Calculated properties

Compound; Symmetry; Method; Result; measured
Ag3InO6; C2/m, no. 12; r²SCAN; "shear modulus 29 GPa; Young's modulus 80 GPa"; -
Na4CaFe3(PO4)4; P2/m, no. 10; r²SCAN+U; lowest optical vibration 70 cm⁻¹; -
ZnS; P42/mnm, no. 136; HSEsol; volume 20.3 Å³ per atom; ZnS (10-layer polytype, P63mc): volume 19.76 Å³/atom (diffraction)
Ca2ZrTiSi2O10; P-1, no. 2; PBE0; theoretical band gap 5.85 eV; -